AM05 gives monoclinic Pd3Pt2NiGe3 in No. 6 (remark: doubtful: it includes the strain energy of another functional's geometry) a formation energy of -0.47 eV/atom. GGA-PBE gives Hg3S2Te in I4/mmm a volume of 24.5 Å³/atom. optB88-vdW gives Co3Sn2S2 in R-3m a calculated band gap of 0.00 eV. Experimentally, it has a band gap of 0 eV (metallic, no gap). GGA-PBEsol gives a sheet of platinum diselenide (PtSe2) a mean electron effective mass of 0.27 m_e. GGA-PBE predicts that tetragonal LiCu3 in No. 139 (-1.5% isotropic strain within the (110) plane) has a volume of 12.0 Å³/atom. GGA-PBE predicts that orthorhombic NbW2ReTe8 in No. 25 (remark: doubtful) has a hole mass (harmonic mean over directions) of 1.534 m_e. PW91 predicts that hexagonal cadmium sulphide has a calculated band gap of 1.13 eV. Experiment gives CdS (P63mc) a band gap of 2.42 eV (hexagonal). LDA predicts that monoclinic SnZnO2 in No. 6 (under 2 GPa) has a calculated band gap of 0.00 eV. GW (G₀W₀@PBE) predicts that orthorhombic GeTiO4 in No. 65 has a calculated smallest direct gap of 2.855 eV. r²SCAN predicts that antiperovskite Sc3BPb (+3% shear, axes [110] and [001]) has a density of states within about 0.2 eV of the Fermi level of 0.216 states/eV per atom, an energy relative to the unstrained cell of 3.741 meV/atom and a shear stress of 1.956 GPa. PET-OMAD-S (machine-learned potential) predicts that a sheet of In4Se3S (biaxially strained in plane by +1%) has an energy relative to the unstrained cell of 1.429 meV/atom and a mean in-plane stress, positive in tension of 0.656 N/m. r2SCAN+rVV10 gives tetragonal CuZnO2 in No. 115 a formation energy of -1.06 eV/atom. PET-OMAD-S (machine-learned potential) gives tetragonal Ti2PdZn in No. 123 (-2% isotropic strain within the (001) plane) (remark: without LO-TO splitting) a highest zone-center phonon frequency of 264 cm-1. GGA-PBEsol predicts that Na3Hg in Fm-3m (at 6 GPa) has a lowest optical phonon at the zone centre (negative if imaginary) of 107.9 cm⁻¹. PET-OMat-S (machine-learned potential) predicts that ScZnAlO4 in R3m (-2.4% biaxial strain in the (0001) plane) has an energy relative to the unstrained cell of 12.44 meV/atom and a mean in-plane stress, positive in tension of -7.769 GPa. PBE+U gives tetragonal SrLa2Fe2O7 in No. 107 a lattice constant a of 3.932 Å and a lattice constant c of 20.49 Å.